Computed values

At the DFT (PBEsol) level, Pb3Si (Pmma, #51) (remark: without LO-TO splitting) shows a top zone-centre optical mode of 269 cm^-1.

At the r2SCAN meta-GGA level, CaIr2SiGe (I4mm) (+2% biaxial strain in the (100) plane, other dimensions held) (remark: without LO-TO splitting) shows a top zone-centre optical mode of 377 cm^-1.

According to DFT (PBEsol), CaAg2Se2 (P-3m1, #164) (remark: without LO-TO splitting) has a top zone-centre optical mode of 190 cm^-1.

At the DFT (PBEsol) level, Hf2WAl3 (R-3m, #166) (-1.5% [0001] uniaxial strain) (remark: without LO-TO splitting) shows a top zone-centre optical mode of 491 cm^-1.

According to DFT-LDA, I2Br (C2, #5) (remark: doubtful: it relaxed to a cell whose proportions differ from the given one's by over 8%; without LO-TO splitting) has a top zone-centre optical mode of 174 cm^-1.

At the MACE-MPA-0 (machine-learned potential) level, BaTa2O6 (P4/mmm, #123) (at the lattice parameters of SrTa2O6) (remark: without LO-TO splitting) shows a top zone-centre optical mode of 942 cm^-1.

At the DFT (PBEsol) level, ordered Cd0.25Zn0.75S0.75Te0.25 (P3m1, #156) (uniaxially strained by +1.5% along [1-100], zero transverse strain) (remark: without LO-TO splitting) shows a top zone-centre optical mode of 326 cm^-1.

According to DFT (PBEsol), InB4N5 (Imm2) (at 3 GPa) (remark: without LO-TO splitting) has a top zone-centre optical mode of 1124 cm^-1.

At the vdW-DF2 level, Cs2RbTlF4 (P2/m, #10) (remark: without LO-TO splitting) shows a top zone-centre optical mode of 227 cm^-1.

According to r2SCAN meta-GGA, hexagonal Pd2Ge (P-62m, #189) (-3% isotropic strain within the (0001) plane) (remark: without LO-TO splitting) has a top zone-centre optical mode of 256 cm^-1.

At the HSE06 hybrid DFT level, Al4Sb3Se (Pmm2, #25) (at the lattice parameters of Sc4Sb3Se) (remark: without LO-TO splitting) shows a top zone-centre optical mode of 250 cm^-1.

According to DFT (PBEsol), NbWMo2 (F-43m, #216) (remark: without LO-TO splitting) has a top zone-centre optical mode of 248 cm^-1.

At the DFT (PBEsol) level, Ta7Ir (I4/mmm, #139) (remark: without LO-TO splitting) shows a top zone-centre optical mode of 193 cm^-1.

According to MACE-MPA-0 (machine-learned potential), alpha-Ta2C (P-3m1) (remark: without LO-TO splitting) has a top zone-centre optical mode of 574 cm^-1.

According to DFT (PBEsol), Ti6In2O (Fm-3m, #225) (remark: without LO-TO splitting) has a top zone-centre optical mode of 436 cm^-1.

At the DFT (PBEsol) level, LaRu2Zn2C (P4/mmm) (remark: without LO-TO splitting) shows a top zone-centre optical mode of 494 cm^-1.

According to HSEsol, Pt3Cu2 (R-3m, #166) (remark: without LO-TO splitting) has a top zone-centre optical mode of 241 cm^-1.

According to DFT (PBEsol), MgIn2SnO6 (R3, #146) (+0.5% [1-100] uniaxial strain) (remark: without LO-TO splitting) has a top zone-centre optical mode of 609 cm^-1.

At the r2SCAN meta-GGA level, GaAl2P3 (Immm, #71) (remark: without LO-TO splitting) shows a top zone-centre optical mode of 302 cm^-1.

According to DFT (PBEsol), CaGeN (P4/nmm, #129) (remark: without LO-TO splitting) has a top zone-centre optical mode of 732 cm^-1.

According to SevenNet-l3i5 (machine-learned potential), TiGa2Al (I-4m2, #119) (remark: without LO-TO splitting) has a top zone-centre optical mode of 269 cm^-1.

At the PET-OMat-S (machine-learned potential) level, Ba2Ni2In (R-3m) (remark: without LO-TO splitting) shows a top zone-centre optical mode of 206 cm^-1.

At the r2SCAN meta-GGA level, SrSe2 (C2/c) (remark: without LO-TO splitting) shows a top zone-centre optical mode of 236 cm^-1.

At the r2SCAN meta-GGA level, Hf2Pt3 (I4/mmm, #139) (remark: without LO-TO splitting) shows a top zone-centre optical mode of 172 cm^-1.

According to BEEF-vdW, 3R-CuInO2 (remark: without LO-TO splitting) has a top zone-centre optical mode of 618 cm^-1. As measured, CuInO2 (R-3m) has a highest zone-centre phonon of 678 cm⁻¹ (3-layer polytype, powder, Raman).

According to DFT (PBEsol), RuAuZnSn (F-43m, #216) (remark: doubtful: differences from other cells or methods may come from unequal k-meshes, smearings or other settings; without LO-TO splitting) has a top zone-centre optical mode of 166 cm^-1.

At the r2SCAN meta-GGA level, MnAgZnIn (P4mm, #99) (uniaxially strained by -2.25% along [110], zero transverse strain) (remark: without LO-TO splitting) shows a top zone-centre optical mode of 203 cm^-1.

At the r2SCAN meta-GGA level, LaAgMo2O8 (I-4, #82) (pressure: 10 GPa) (remark: without LO-TO splitting) shows a top zone-centre optical mode of 906 cm^-1.

According to HSE06 hybrid DFT, HfZrC (P3m1) (remark: without LO-TO splitting) has a top zone-centre optical mode of 577 cm^-1.

At the DFT-LDA level, MgO (Fm-3m, #225) (remark: without LO-TO splitting) shows a top zone-centre optical mode of 411 cm^-1. In experiments on it, the highest zone-centre phonon is 396.5 cm⁻¹ (rocksalt, single crystal, 295 K, infrared reflectance).

At the DFT (PBEsol) level, NaHS (I4/m, #87) (+2.4% (001) biaxial strain, out-of-plane dimension fixed) (remark: without LO-TO splitting) shows a top zone-centre optical mode of 2363 cm^-1.

According to HISS, RaS2 (C2/c, #15) (-1.6% isotropic strain within the (001) plane) (remark: without LO-TO splitting) has a top zone-centre optical mode of 520 cm^-1.